DFT results

ordered Ga₀.₅Al₀.₅As₀.₅Sb₀.₅ (space group No. 25) by HSE06 (remark: doubtful: the step to a band edge, which was taken from another method's bands, may not hold here) => computed VBM–CBM gap 0.85 eV
Cs₃Sb (tricesium antimonide) (space group No. 194), keeping the Cs₃As lattice by r2SCAN+D4 (remark: doubtful: the gap is so narrow that the bands may be crossed or inverted) => computed VBM–CBM gap 0.05 eV; vs expt.: unstrained Cs3Sb (cubic): band gap = 1.6 eV
ordered Ga₀.₅Al₁.₅O₃ (space group No. 148) by PBE0@PBE => computed VBM–CBM gap 7.11 eV; vs expt.: Ga0.5Al1.5O3 (alloy, R-3c): band gap = 7.88 eV (film, XPS energy-loss onset)
In2AlSb3 (space group P3m1) by WC => computed VBM–CBM gap 0.34 eV
MnPS₃ (manganese thiophosphate), 2D sheet, keeping the MnPSe₃ lattice by PBE => computed VBM–CBM gap 0.24 eV
K2LiAs (space group P63/mmc) by HSE06@PBE => computed VBM–CBM gap 1.09 eV
zinc-blende cadmium monosulfide (space group No. 216), pressurized to 8 GPa by HSE06@PBE => computed VBM–CBM gap 2.27 eV; vs expt.: CdS (sphalerite, F-43m) at ambient pressure: band gap = 2.4 eV
ordered PbHf₀.₅Ti₀.₅O₃ (space group No. 25), (001) plane strained biaxially by +0.5% by PBE => computed VBM–CBM gap 2.39 eV
tetragonal lead(II) titanate (space group No. 99), (001) plane strained biaxially by -1% by r2SCANh => computed VBM–CBM gap 3.07 eV
Tl3AsSe2S (space group Cm), +2.25% biaxial strain in the (001) plane, other dimensions held by PBEsol => computed VBM–CBM gap 0.44 eV
ordered Hf₀.₇₅Zr₀.₂₅S₀.₇₅Se₁.₂₅ (space group No. 156), (0001) plane strained biaxially by +2.4% by HSE06@PBE => computed VBM–CBM gap 1.30 eV
Ba2 O6 Sn1 Ti1 (space group No. 123) by LDA => computed VBM–CBM gap 1.76 eV
C3 Ge3 Si2 (space group No. 6), (100) plane strained biaxially by +2.4% by PBEsol => computed VBM–CBM gap 0.00 eV
ordered Zr₀.₄Ti₀.₆N (space group No. 166), pressurized to 1.5 GPa by PBE => computed VBM–CBM gap 0.00 eV
GeIn3SbSe7 (space group P3m1) by HSEsol => computed VBM–CBM gap 0.25 eV
MgSnO₃ (magnesium metastannate) (space group No. 155) by HSE06@PBE => computed VBM–CBM gap 3.77 eV; vs expt.: MgSnO3 (phase not stated): optical gap = 3.38 eV (film, direct allowed, spray-deposited from 1:1 Mg:Sn solution, annealed at 500 C, Tauc plot)
ordered In₀.₅GaAl₀.₅O₃ (space group No. 146), ordered R3 structure with 23% unlike-atom pairs by PBE0@PBE => computed VBM–CBM gap 5.02 eV
ordered Ba₀.₅Sr₀.₅Hf₀.₅Ti₀.₅O₃ (space group No. 216), pressurized to 10 GPa by PBE+U => computed VBM–CBM gap 3.04 eV
Al2 La1 Lu1 O6 (space group No. 121) by AM05 => computed VBM–CBM gap 3.86 eV
S1 Se1 W1, 2D sheet by HSE06 (remark: doubtful: the step to a band edge, which was taken from another method's bands, may not hold here) => computed VBM–CBM gap 2.45 eV
Li6CS (space group P-6m2) by PBE+SOC => computed VBM–CBM gap 0.00 eV
ordered Si₀.₅Ge₀.₅ (space group No. 156), +3.6% [112̄0] uniaxial strain, lateral dimensions fixed by GFN1-xTB (tight binding) (remark: doubtful: the gap is so narrow that the bands may be crossed or inverted) => computed VBM–CBM gap 0.04 eV; vs expt.: Si0.5Ge0.5 (alloy, amorphous): optical gap = 1.43 eV (film, hydrogenated a-Si,Ge:H, about 50 at.% Ge, magnetron sputtered, Tauc plot)
As2 Ge1 O1 Si1 (space group No. 4) by MS2 => computed VBM–CBM gap 1.18 eV
Ge2 Se1 Sn1 Te2 (space group No. 156), (0001) plane strained biaxially by +0.75% by LDA => computed VBM–CBM gap 0.32 eV
ordered W₀.₅Mo₀.₅S₁.₅Se₀.₅ (space group No. 156), -4.5% [0001] uniaxial strain, lateral dimensions fixed by GFN1-xTB (tight binding) (remark: doubtful: it relaxed to a cell whose proportions differ from the given one's by over 8%) => computed VBM–CBM gap 0.63 eV
ordered InP₀.₅As₀.₅ (space group No. 216), (001) plane strained biaxially by -0.8% by HSE06@PBE => computed VBM–CBM gap 0.82 eV
Al1 B1 N2 (space group No. 25) by LAK => computed VBM–CBM gap 3.48 eV
ordered Ga₀.₇₅Al₀.₂₅N (space group No. 6) by PBEsol => computed VBM–CBM gap 2.38 eV; vs expt.: Ga0.75Al0.25N (alloy, amorphous): optical gap = 4.1 eV (film, from transmission cutoff near 300 nm, UV-visible transmission)
ordered RbCl₀.₅Br₀.₅ (space group No. 123) by HSE06+D3(BJ) => computed VBM–CBM gap 5.29 eV
Bi1 Cs4 I12 Nb1 (space group No. 166) by HSE06@PBE => computed VBM–CBM gap 1.37 eV
Hf1 Mg4 N8 Si2 Sn1 (space group No. 1), keeping the Mg₄SnGeSi₂N₈ lattice by HSE06@PBE => computed VBM–CBM gap 4.22 eV
LuAgZnP2 (space group P3m1), +2% uniaxial strain along [0001] by PBE => computed VBM–CBM gap 0.46 eV